Simulation summary

MS-PBEl gives CaV2O4 [Pnma] a largest spin moment on one atom of 1.909 μB. As measured, CaV2O4 (Pnma) has an ordered moment of 1 μB (orthorhombic, for V, 4.2 K).

WC gives LiOsCl6 [R-3] a largest spin moment on one atom of 1.702 μB.

HSE06 predicts that monoclinic BiCrCl₆ [C2] (120° spiral spin structure) has a largest spin moment on one atom of 2.782 μB and an energy relative to the parallel start of -0.760 meV per Cr atom.

r2SCAN predicts that rhombohedral MnZrO₃ [R3c] (+1.5% (0001) biaxial strain, out-of-plane dimension fixed) has a largest spin moment on one atom of 4.491 μB, an energy relative to the unstrained cell of 6.881 meV/atom and a mean in-plane stress, positive in tension of 6.122 GPa.

r2SCAN+rVV10 predicts that a 2D slab of VCl₃ (lattice parameters set to TiCl₃ values) has a largest spin moment on one atom of 1.866 μB.

HSE03 gives hexagonal MnWN₂ [P6₃/mmc] a largest spin moment on one atom of 4.076 μB.

r2SCAN gives tetragonal CrPt₂In [P4/mmm] a largest spin moment on one atom of 3.786 μB.

WC predicts that Fe [Fm-3m] (+0.5% uniaxial strain along [111]) (remark: doubtful: differences from other cells or methods may come from unequal k-meshes, smearings or other settings) has a largest spin moment on one atom of 0.380 μB. When unstrained Fe (γ (fcc), Fm-3m) is measured, the ordered moment is 0.7 μB (for Fe, approximate, metastable γ-Fe at low temperature).

HSE06 gives triclinic CuMnGaS₃ [P1] (↑↑↓↓) a largest spin moment on one atom of 4.410 μB and an energy relative to the parallel start of -2.171 meV per Mn atom.

HSE06 gives tetragonal BaLuFe₂O₅ [P4/mmm] a largest spin moment on one atom of 3.989 μB.

HISS gives rhombohedral NpO₂F₂ [R-3m] (uniaxial ε_[11-20] = +3%, ε_⊥ = 0) a largest spin moment on one atom of 0.822 μB.

mTASK gives tetragonal YVNO [P4/mmm] a largest spin moment on one atom of 2.663 μB.

LDA predicts that monoclinic CdMnTe₂ [Cm] ((001) biaxial strain, ε = -1%) has a largest spin moment on one atom of 4.625 μB.

PBE0 gives trirutile CuTa₂O₆ a largest spin moment on one atom of 0.783 μB.

TM predicts that cubic BaSrScFeO₆ [F-43m] (lattice parameters set to BaSrLaFeO₆ values) has a largest spin moment on one atom of 2.426 μB.

HSE06 predicts that tetragonal Nd₂NiO₄ [I4/mmm] has a largest spin moment on one atom of 2.753 μB. Experiment gives Nd2NiO4 (low-temperature tetragonal (LTT) Ruddlesden-Popper, P42/ncm) an ordered moment of 3.2 μB (powder, for Nd, 1.5 K, earlier experiment).

optB86b-vdW gives tetragonal VGeO₄ [I-4] a largest spin moment on one atom of 0.903 μB.

HISS gives tetragonal K₂NiCl₅ [I4mm] a largest spin moment on one atom of 1.016 μB.

GAM gives tetragonal Mn₃Fe₇Ni₂Pd₂ [P4mm] (remark: doubtful: the result may owe much to the strain of another method's geometry) a largest spin moment on one atom of 3.136 μB.

DD-r2SCANH predicts that monoclinic BaFe₂As₄O₁₄ [C2/c] (remark: not the ground state) has a largest spin moment on one atom of 4.341 μB.

HSE06 predicts that BaCa5Ir2O12 [P1] has a largest spin moment on one atom of 1.726 μB.

DD-RSH-CAM gives NaMnAsO4 [I-4] (spins parallel) a largest spin moment on one atom of 4.630 μB.

r2SCAN predicts that tetragonal CuFeS₂ [I-4] has a largest spin moment on one atom of 3.254 μB. Measurements on CuFeS2 (chalcopyrite, tetragonal, I-42d) find an ordered moment of 3.57 μB (for Fe, 4.2 K, powder neutron diffraction).

PBEsol gives Ba3IrO6 [C2/m] (+1.2% biaxial strain in the (010) plane) (remark: doubtful: two programs disagree under PBEsol) a largest spin moment on one atom of 1.513 μB and an energy relative to the unstrained cell of 1.954 meV/atom.